First-principles data

Th-Co-Cu compound Th2Co15Cu2 [R-3m] / r2SCAN / volume 13.2 Å³/atom
Y2Co3 [Cmce] / PBE / volume 17.6 Å³/atom
Ba2CrNpO6 (barium chromium neptunium oxide) [Fm-3m] / r²SCAN+U / volume 14.3 Å³/atom
Tm-In-Sn compound TmIn2Sn [P4/mmm] / r2SCAN / volume 24.5 Å³/atom
F2 Fe1 O6 S2 [P-1] / r²SCAN+U / volume 14.0 Å³/atom
Ni-Be compound NiBe2 [Pnma] / r2SCAN / volume 8.4 Å³/atom
(C2H3N)2(Br2) [C2/m] / HSE06+D3 / volume 13.9 Å³/atom
ZnBe2MoN4 (zinc beryllium molybdenum nitride) [I-4] / r²SCAN+rVV10 / volume 9.7 Å³/atom
AcSn2Br7 (actinium tin bromide) [P21/m] / r²SCAN+rVV10 / volume 31.6 Å³/atom
Co2O2(SO4)·3H2O [Cc] / HSE06 / volume 8.5 Å³/atom
RbTlSe2 (rubidium thallium selenide) [I-42d] / r²SCAN+rVV10 / volume 34.1 Å³/atom
V4IrGaC2 (vanadium iridium gallium carbide) [P-6m2] / r2SCAN / volume 11.5 Å³/atom
TlMnFeSe3 (thallium manganese iron selenide) [C2221] / r2SCAN / volume 26.7 Å³/atom
Cs3Ni2I7 (cesium nickel iodide) [I4/mmm] / r²SCAN+rVV10 / volume 38.4 Å³/atom
Ti2CdB2 [P63/mmc] / r2SCAN / volume 12.8 Å³/atom
Fe-Ga compound FeGa2 [Fddd] / PBE / volume 13.6 Å³/atom
TiFeH4 (titanium iron hydride) [R-3m] / r2SCAN / volume 6.7 Å³/atom
patronite vanadium tetrasulfide [C2/c] / r²SCAN+rVV10 / volume 21.0 Å³/atom [measured: volume 20.99 Å³/atom (diffraction)]
Ac2CoMnO6 (actinium cobalt manganese oxide) [C2/m] / r²SCAN+U / volume 12.3 Å³/atom
TlSnF3 (thallium tin fluoride) [Cm] / r²SCAN+rVV10 / volume 18.6 Å³/atom
Br5 Fe2 O3 Rb5 [R-3m] / r²SCAN+rVV10 / volume 30.2 Å³/atom
Li-Ir compound LiIr3 [P63/mmc] / r2SCAN / volume 13.5 Å³/atom [measured: LiIr3 (Imm2): volume 13.57 Å³/atom (diffraction)]
Br5 Ce2 I2 La1 [I4/mmm] / r²SCAN+U / volume 33.6 Å³/atom
bismuth monobromide (BiBr) [C2/m] / r²SCAN+rVV10 / volume 34.7 Å³/atom